trigonal indium gallium aluminum nitride (InGa4AlN6) (No. 143) (uniaxial [0001] strain of -0.5%) was studied in r²SCAN+D3(BJ), where its cell volume per atom equals 12 Å³/atom.
Within r²SCAN+D4+SOC, HgCu5 (Amm2) is found to have a formation energy from the elements of 0.1 eV/atom.
rhombohedral ordered GaAs0.5Sb0.5 (No. 160) (+2% biaxial (10-10) strain at constant perpendicular cell length) was studied in DFT (PBEsol), where its average nearest-neighbor distance equals 2.544 angstrom, its shortest Ga–neighbor distance in the first coordination shell equals 2.484 angstrom and its longest Ga–X distance (X = first-shell neighbor) equals 2.698 angstrom.
rhombohedral NaSbTe2 (No. 160) was studied in rMGGAC (remark: doubtful), where its conduction-band effective mass equals 0.21 m0.
Within MACE-MPA-0 (machine-learned potential), monoclinic thorium tin sulfide (ThSnS3) (No. 11) is found to have a cell volume per atom of 25 Å³/atom.
monoclinic Ga2In3N2As3 (No. 8) was studied in MACE-MPA-0 (machine-learned potential) (remark: without LO-TO splitting), where its highest optical phonon frequency at Γ equals 475 cm-1.
rhombohedral scandium bismuth sulfide (ScBiS3) (No. 161) was studied in DFT (PBEsol), where its conduction-band effective mass equals 0.70 m0.
monoclinic Ag-Rh-Ir-Al compound Ag3Rh3Ir6Al4 (No. 8) was studied in hybrid DFT (HSE06), where its density of states N(E) averaged over approximately EF ± 0.4 eV equals 0.580 states/eV per atom.
Within HISS, trigonal Co-Pt-Cu compound Co3Pt4Cu5 (No. 156) (uniaxial [11-20] strain of +0.75%) is found to have a calculated VBM–CBM gap of 0.0 eV.
tetragonal lead ruthenium tantalum oxide (Pb2RuTaO6) (No. 123) was studied in DFT (LDA) (remark: doubtful: the smearing may have much effect on the result), where its net magnetic moment μ equals 0.0 Bohr magnetons per atom.
Within rVV10, Ru2CoPt4Cu (P4/mmm) (-0.5% biaxial strain in the (001) plane) is found to have a density of states N(E) averaged over approximately EF ± 0.2 eV of 1.125 states/eV per atom, a spin polarization near the Fermi level of -15.26 %, a maximum site-projected spin moment of 1.957 μB, an E_MCA (positive: easy axis, negative: easy plane) of -0.190 meV atom⁻¹, a magnetocrystalline anisotropy constant K (K > 0 for an easy axis) of -2.078 MJ/m³ and a M_orb for the most magnetic atomic species of 0.064 μB.
Within PET-OMat-S (machine-learned potential), monoclinic cesium calcium cadmium telluride (Cs2CaCd2Te4) (No. 12) is found to have a lowest q = 0 optical phonon frequency ν_opt (minus sign if imaginary) of 36.06 cm-1.
Within DFT (r2SCAN), CdZn5S6 (R3) is found to have a conduction-band effective mass of 0.19 m0.
In2B4PSb5 (Cm) was studied in DFT (LDA), where its density of states N(E) averaged over approximately EF ± 0.4 eV equals 0.153 states/eV per atom.
Within DFT (LDA), orthorhombic zirconium lead telluride (ZrPbTe4) (No. 36) (pressurized to 1.5 GPa) is found to have a calculated VBM–CBM gap of 0.0 eV.
monoclinic ReMo2S3Se3 (No. 8) was studied in DFT (LDA), where its density of states N(E) averaged over approximately EF ± 0.2 eV equals 0.451 states/eV per atom.
Within optPBE-vdW, rhombohedral calcium rhodium fluoride (CaRhF6) (No. 148) is found to have a calculated VBM–CBM gap of 0.0 eV.
Within DFT (r2SCAN), tetragonal gold silver antimonide (Au2AgSb) (No. 123) (same cell size and shape as Pd2AgSb) is found to have a C44 of 54.40 GPa.
Within MACE-MPA-0 (machine-learned potential), Li2HgSiS3Se (Cm) is found to have a cell volume per atom of 22 Å³/atom.
monoclinic lithium lanthanum ruthenium oxide (LiLa2RuO6) (No. 12) was studied in WC, where its maximum site-projected spin moment equals 1.835 μB. In the lab, LiLa2RuO6 (P21/c) shows an ordered moment of 2.2 μB (for Ru, give or take 0.2, by neutron diffraction).
β-InSe (P63/mmc) (+1% biaxial strain in the (0001) plane) was studied in rev-vdW-DF2 (remark: without LO-TO splitting), where its highest optical phonon frequency at Γ equals 215 cm-1. Experimentally, unstrained InSe (P63/mmc) has a highest zone-centre phonon of 227 cm⁻¹ (micro-Raman at room temperature).
Within N12, orthorhombic Ta-Nb-Cr-Mo compound TaNb2Cr4Mo (No. 47) is found to have a cell volume per atom of 14 Å³/atom.
tetragonal Ba-Sr-Ca-Zn compound Ba5Sr3Ca2Zn2 (No. 107) (I4mm configuration, 53% heteroatomic pairs) was studied in hybrid DFT (HSE06), where its density of states N(E) averaged over approximately EF ± 0.4 eV equals 1.051 states/eV per atom.
Within rigid-ion Morse (force field), Zn2SiO4-V (biaxially strained by +1.5% in the (001) plane) is found to have a cell volume per atom of 10 Å³/atom. When unstrained Zn2SiO4 (Imma) is measured, the volume is 9.90 Å³/atom (diffraction).
monoclinic calcium cadmium arsenide (Ca3Cd2As4) (No. 12) was studied in DFT (PBEsol), where its lowest q = 0 optical phonon frequency ν_opt (minus sign if imaginary) equals 61.67 cm-1.
Within DFT (LDA), CdI2-type HfTe2 is found to have a lowest q = 0 optical phonon frequency ν_opt (minus sign if imaginary) of 106.3 cm-1.
rhombohedral lanthanum selenide (La3Se4) (No. 166) was studied in r²SCAN+rVV10, where its formation energy from the elements equals -2.2 eV/atom. As measured, La3Se4 (I-43d) has a formation enthalpy of -1340 kJ/mol (298 K).
Within rVV10, triclinic C12H10CuN12 (No. 2) (biaxially strained by -1.5% in the (001) plane) (remark: doubtful) is found to have a harmonic average of the effective mass of holes over crystal directions of 5.827 m0.
Cu4Zn2SiGeS8 (C2) (+2% uniaxial strain along [010]) was studied in hybrid DFT (HSE06), where its cell length a equals 7.478 angstrom, its b equals 10.67 angstrom, its lattice parameter c equals 7.484 angstrom, its ρ_calc equals 4.128 g cm⁻³, its average nearest-neighbor distance equals 2.240 angstrom and its shortest S–neighbor distance in the first coordination shell equals 2.148 angstrom.
orthorhombic B5Al3PSb7 (No. 25) was studied in WC, where its density of states N(E) averaged over approximately EF ± 0.4 eV equals 0.080 states/eV per atom.
MgCd2Zn3S6 (P3m1) was studied in DFT (r2SCAN), where its conduction-band effective mass equals 0.20 m0.
Within rev-vdW-DF2, trigonal copper zinc gallium oxide (CuZnGaO3) (No. 156) is found to have a formation energy from the elements of -1.3 eV/atom.